Computed values

We ran Stillinger-Weber (force field) on Hg2Zn3S4Se (Imm2) (+1.5% shear strain between [100] and [010]) and found that its elastic strain energy is 0.288 meV/atom and its σ_shear is 0.275 GPa.
We ran r2SCAN on TaNbO₅ (No. 1) and found that its E_f is -2.93 eV/atom.
We ran PBE on Mn₂Pt₃Ni₃ (No. 194) and found that its net spin moment is 1.20 μ_B/atom.
We ran PBEsol on BaSrZr₂O₆ (No. 187) and found that its me* is 0.90 mₑ.
We ran HSE06@PBE on fluorite-type SiO2 (Fm-3m) and found that its calculated E_gap is 3.19 eV. In experiments on SiO2 (P3221), the optical gap is 8.5 eV (the onset of absorption, not the exciton's peak, at 80 K, by optical absorption, on a single crystal).
When Sr₂HfNbO₆ (No. 123) is calculated with SevenNet-0 (machine-learned potential), the K0 is 161 GPa.
When elemental bismuth-I is calculated with LDA, the highest phonon frequency at q = 0 for the cell used in the calculation is 97.97 cm^-1.
We ran MACE-MPA-0 (machine-learned potential) on Fe₅Co₄Pd (No. 83) and found that its E_f is -0.02 eV/atom.
When InGa2N3 (Cmc21) is calculated with PBEsol, the cell volume per atom is 12.6 Å3/atom.
When W₂Nb₃ (No. 69) (under biaxial strain of +2% in the (001) plane) is calculated with PBEsol, the a-axis lattice constant is 3.268 Å, the lattice parameter b is 4.621 Å, the unit-cell parameter c is 22.44 Å, the mass density is 12.67 g cm⁻³, the ⟨dNN⟩ is 2.743 Å and the d_min(W–first shell) is 2.681 Å.
We ran PBEsol on SiGe5N8 (Cc) (-2.4% biaxial strain in the (001) plane, other dimensions held) and found that its me* is 0.32 mₑ.
We ran PBEsol on Ta5MoC3N3 (P3m1) (-2% uniaxial strain along [11-20]) and found that its cell volume per atom is 10.4 Å3/atom.
When ordered Ta₀.₂₅Nb₀.₇₅O₂ (No. 65) (strained +1.8% in shear between [010] and [100]) is calculated with r2SCAN, the DOS within ~0.4 eV of EF is 0.343 states/eV per atom, the elastic strain energy is 0.541 meV/atom and the σ_shear is 0.764 GPa.
We ran HSE06@PBE on ordered Ge₀.₅Si₀.₅O₂ (No. 109) and found that its calculated minimum direct band gap is 4.992 eV.
When Sr2ZrHfO6 (Pmm2) (on the lattice of Sr2ZrTiO6) is calculated with PBEsol, the calculated E_gap is 3.69 eV.
When Bi2O2S (I4/mmm) is calculated with PBE, the cell volume per atom is 18.5 Å3/atom.
When SeI₂ (selenium(II) iodide) (No. 136) is calculated with rev-vdW-DF2, the me* is 0.42 mₑ.
We ran PET-OMat-S (machine-learned potential) on CuGaSi (No. 129) and found that its ΔE vs. F4̄3m order is -27.10 meV/atom.
When LiInO2 (P63/mmc) is calculated with GW (G₀W₀@PBE), the calculated E_gap is 3.37 eV. As measured, LiInO2 (tetragonal, I41/amd) has a band gap of 4.0 eV (powder, UV-vis diffuse reflectance).
When RuCo₂Ni (No. 123) is calculated with PBEsol, the mass density is 10.38 g cm⁻³, the ⟨dNN⟩ is 2.499 Å, the a-axis lattice constant is 3.555 Å, the unit-cell parameter c is 3.514 Å and the mean Ru-site bond distance (CN = 12) is 2.504 Å.
When FeMn (No. 123) is calculated with SevenNet-0 (machine-learned potential), the cell volume per atom is 10.5 Å3/atom.
We ran SevenNet-0 (machine-learned potential) on LaYCr₂O₆ (No. 123) (remark: not the ground state) and found that its K0 is 189 GPa.
When SnGeSi₂O₈ (No. 5) is calculated with HSE06@PBE, the calculated E_gap is 5.34 eV.
When ScAlNb2O8 (Cm) (on the lattice of LuAlNb2O8) is calculated with r2SCAN, the me* is 1.24 mₑ.